Computed values

r2SCAN+rVV10 predicts that NaKCsI3 in P21/m, #11 has a mean atomic volume of 44.5 Å3/atom. DFT (r2SCAN) predicts that BiZr6Sb in Pm-3, #200 has a mean atomic volume of 22.5 Å3/atom. r2SCAN+rVV10 predicts that tellurium(IV) iodide in P-1, #2 has a mean atomic volume of 41.5 Å3/atom. In experiments on Au2EuSi2 (I4/mmm), the volume is 19.26 Å³/atom (diffraction). DFT (r2SCAN) gives Au2EuSi2 in I4/mmm, #139 a mean atomic volume of 19.2 Å3/atom. r2SCAN+rVV10 gives C18H20Cd2N10O12 in P-1, #2 a mean atomic volume of 9.4 Å3/atom. Measurements on BaCdSe2O6 (Pnma) find a volume of 16.10 Å³/atom (273 K, diffraction). DFT (r2SCAN) predicts that BaCdSe2O6 in Pnma, #62 has a mean atomic volume of 16.2 Å3/atom. r2SCAN+rVV10 predicts that C15HF11N2O2 in Cmc21, #36 has a mean atomic volume of 11.6 Å3/atom. DFT (r2SCAN) predicts that Ga2RhLa8 in C2/m, #12 has a mean atomic volume of 30.2 Å3/atom. DFT (r2SCAN) gives Hf2Na6O7 in P-1, #2 a mean atomic volume of 12.9 Å3/atom. DFT (r2SCAN) gives SnLa2O2Se3 in Pnma, #62 a mean atomic volume of 22.5 Å3/atom. DFT (r2SCAN) predicts that In3Nb2Ti4C3 in C2/c, #15 has a mean atomic volume of 15.3 Å3/atom. DFT (r2SCAN) gives Gd3Si2S8At in C2/c, #15 a mean atomic volume of 23.2 Å3/atom.